Simulation summary

At the PBE+D4 level, ordered Cd<sub>0.5</sub>Hg<sub>0.5</sub>S (space group P-4m2, no. 115) (remark: doubtful: the gap is so narrow that the bands may be inverted) shows a conduction-band effective mass of 0.04 m0.
At the MACE-MPA-0 (machine-learned potential) level, PdRuSi (space group P-62m, no. 189) (+2% biaxial strain in the (0001) plane) shows a mean atomic volume of 14.0 Å³/atom.
At the DFT (PBE) level, In<sub>2</sub>GaAlO<sub>6</sub> (space group P-6m2, no. 187) (-1.5% biaxial strain in the (0001) plane) shows a lowest ω<sub>opt</sub>(Γ) (< 0 if imaginary) of 84.41 1/cm, a relative permittivity ε<sub>r</sub> (electronic contribution, averaged over directions) of 4.222, a polarization-averaged long-wavelength refractive index of 2.055 and a Δn (n<sub>e</sub> − n<sub>o</sub>) of -0.012.
According to DFT (PBEsol), Heusler VMn2Al (space group Fm-3m) (remark: doubtful) has a calculated bandgap of 0.00 eV.
According to MACE-MPA-0 (machine-learned potential), Zr<sub>2</sub>Ge<sub>2</sub>SO (space group P4mm, no. 99) has a mean atomic volume of 16.2 Å³/atom.
At the DFT (PBE) level, Tb<sub>3</sub>V<sub>2</sub>Ge<sub>3</sub> (space group Cmcm, no. 63) shows a formation enthalpy of -0.56 eV/atom.
According to DFT (PBE), InAl3P2As2 (space group Pm) (+2.4% biaxial strain in the (001) plane, other dimensions held) has a conduction-band effective mass of 0.11 m0.
At the DFT (PBEsol) level, CrTiN<sub>2</sub> (space group P4/mmm, no. 123) (remark: doubtful) shows a spin polarisation near the Fermi level of 3.06 %.
At the r2SCAN meta-GGA level, ordered TaAs<sub>0.5</sub>P<sub>0.5</sub> (space group Imm2, no. 44) (-1% biaxial strain in the (001) plane) shows a largest As–ligand distance in the first coordination shell of 2.609 Å and a strain along the (001) plane normal of 0.965 %.
At the DFT (PBEsol) level, LAO (space group Imma, no. 74) shows a mean atomic volume of 10.8 Å³/atom. Measurements on LaAlO3 (Pm-3m) find a volume of 11.11 Å³/atom (diffraction).
According to DFT (PBEsol), Hf3W3C5 (space group Cm) has a DOS within ~0.4 eV of E<sub>F</sub> of 0.353 states/eV per atom.
At the DFT (PBEsol) level, TlSbPBr (space group R3m, no. 160) (-0.8% biaxial strain in the (0001) plane) shows a DOS within ~0.2 eV of E<sub>F</sub> of 0.139 states/eV per atom, an E(ε) − E(0) of 0.537 meV/atom and a half-trace of the in-plane stress tensor (compression negative) of -0.358 GPa.
At the optB88-vdW level, GeSc<sub>4</sub>Te<sub>7</sub> (space group P-3m1, no. 164) (remark: doubtful: it includes the strain energy of another functional's geometry) shows a formation enthalpy of -1.04 eV/atom.
According to DFT (PBEsol), Lu4In4AlGaN10 (space group Pm) has an average distance from the Lu site to its 6 nearest neighbors of 2.309 Å.
At the DFT (PBEsol) level, nickeline (nickel arsenide) (-2.4% biaxial strain in the (0001) plane, other dimensions held) shows a DOS within ~0.2 eV of E<sub>F</sub> of 0.530 states/eV per atom.
At the DFT (PBEsol) level, half-Heusler TaFeSb shows a conduction-band effective mass of 0.33 m0.
At the DFT-LDA level, Sr<sub>2</sub>PdHgO<sub>4</sub> (space group P4/mmm, no. 123) shows a formation enthalpy of -1.93 eV/atom.
According to PET-OMAD-S (machine-learned potential), In<sub>2</sub>B<sub>5</sub>P<sub>7</sub> (space group R3m, no. 160) has a lowest ω<sub>opt</sub>(Γ) (< 0 if imaginary) of -31.51 1/cm.
At the revPBE level, a sheet of VTe2 shows a highest spin magnetic moment among all atomic sites of 0.984 Bohr magnetons.
At the LDA+U level, tetragonal BaSrHf2O6 (space group P4/mmm) shows a mean atomic volume of 13.7 Å³/atom.
At the DFT-LDA level, copper(II) selenide (space group P4/nmm, no. 129) (-2.25% uniaxial strain along [100]) shows a DOS within ~0.2 eV of E<sub>F</sub> of 0.659 states/eV per atom and a Fermi-surface average of v<sub>F</sub> of 4.831 10⁵ m/s.
According to DFT (PBEsol), Sr3HfSn2O9 (space group P4/mmm) has a hole effective mass (harmonic mean over directions) of 1.698 m0.
According to rSCAN, delta-TiH2 (space group Fm-3m) has a formation enthalpy of -0.57 eV/atom. As measured, it has a formation enthalpy of -144.4 kJ/mol (powder, experimental value quoted from a compilation).
At the DFT (PBEsol) level, gallium ferrite (space group R32, no. 155) (at 4 GPa) shows a lattice parameter along the a axis of 4.970 Å, a c-axis length of 13.44 Å, a calculated density of 6.013 g/cm³, an average nearest-neighbour interatomic distance of 1.905 Å and an average distance from the Ga site to its 6 nearest neighbors of 1.997 Å. In the lab, FeGaO3 (Pna21) at ambient pressure shows a density of 5330 kg/m³.
At the DFT (PBE) level, ordered Cd<sub>0.5</sub>Hg<sub>0.5</sub>Te (space group P-4m2, no. 115) (remark: doubtful) shows a Hill-averaged shear modulus G<sub>H</sub> of 11.65 GPa, a Hill-averaged Young's modulus of 31.41 GPa, an elastic stiffness constant C<sub>11</sub> of 52.95 GPa, an elastic stiffness constant C<sub>12</sub> of 20.38 GPa, an elastic stiffness constant C<sub>13</sub> of 29.57 GPa and an elastic stiffness constant C<sub>33</sub> of 44.54 GPa.
At the DFT (PBE) level, Mo<sub>3</sub>C (space group Cmcm, no. 63) (at 6 GPa) shows a mean atomic volume of 12.7 Å³/atom.
According to DFT-LDA, nickel (space group Fm-3m, no. 225) has a Fermi-level density of states of 1.629 states/eV per atom, a Fermi-surface average of v<sub>F</sub> of 2.974 10⁵ m/s, a spin polarisation near the Fermi level of -80.30 %, a Hill-averaged shear modulus G<sub>H</sub> of 114.7 GPa, a Hill-averaged Young's modulus of 299.2 GPa and an elastic stiffness constant C<sub>11</sub> of 348.4 GPa. As measured, it has a shear modulus of 76 GPa (fcc), a Young's modulus of 207 GPa (fcc, average) and a C11 of 261.2 GPa (0 K).
At the DFT (PBEsol) level, PbGe<sub>3</sub>Si<sub>2</sub>N<sub>8</sub> (space group C2, no. 5) shows a calculated density of 6.089 g/cm³, an average nearest-neighbour interatomic distance of 1.786 Å, a lattice parameter along the a axis of 9.595 Å, a unit-cell parameter b of 6.977 Å, a c-axis length of 6.721 Å and a conventional unit-cell parameter β of 134.0 °.
According to DFT (PBE), cubic SrRuO3 (space group Pm-3m) (remark: not the ground state; doubtful) has a DOS within ~0.2 eV of E<sub>F</sub> of 0.408 states/eV per atom, a spin polarisation near the Fermi level of -9.09 % and a highest spin magnetic moment among all atomic sites of 1.430 Bohr magnetons. In experiments on SrRuO3 (Pnma), the ordered moment is 1.4 μB (for Ru, neutron powder diffraction).
At the HSE06 hybrid DFT level, a free-standing 2D crystal of HfSnS<sub>4</sub> (on the lattice of TiSnS4) shows an EA of 6.03 eV.
At the rev-vdW-DF2 level, AuTlAsCl (space group P3m1, no. 156) (at 3 GPa) shows a DOS within ~0.2 eV of E<sub>F</sub> of 0.655 states/eV per atom.
At the PET-OMat-S (machine-learned potential) level, chromium monoboride (space group Cmcm, no. 63) shows a lowest ω<sub>opt</sub>(Γ) (< 0 if imaginary) of 280.4 1/cm.